Formula & Symmetry & Functional & Result & measured \\
\hline
barium hexaboride (BaB$_{6}$) & Pm$\bar{3}$m, cubic & rVV10 & formation energy per atom -0.46 eV per atom & formation enthalpy -79.6 kcal/mol (298 K) \\
Yb2CdS4 & Fd-3m & r2SCAN+D3 & spin magnetic moment of Yb 0.76 μ_B & - \\
C15 Laves phase CeIr$_{2}$ & - & DFT (PBEsol) & formation energy per atom -0.72 eV per atom & - \\
lead chromate (PbCrO$_{4}$) & P2$_{1}$/c, monoclinic & vdW-DF3-opt2 & orientation-averaged shear modulus G 21.8 GPa; aggregate Young's modulus 57.3 GPa; ν (polycrystalline) 0.313; elastic stiffness constant C$_{11}$ 111 GPa; elastic stiffness constant C$_{12}$ 23.2 GPa; elastic stiffness constant C$_{13}$ 31.9 GPa & - \\
monoclinic boron sulfide & - & optB88-vdW & theoretical band gap 1.96 eV & B2S3 (phase not stated): band gap 3.7 eV \\
YAB (YAB) & R32, rhombohedral & LAK & formation energy per atom -3.06 eV per atom & - \\
brucite magnesium hydroxide & - & revTPSS & formation energy per atom -1.66 eV per atom & formation enthalpy -924.5 kJ/mol, or -1.9164 eV/atom (brucite, 298 K, calorimetry) \\
LiNiPO4 & Pnma & B3LYP & volume 10.1 Å3/atom & volume 9.81 Å³/atom (diffraction) \\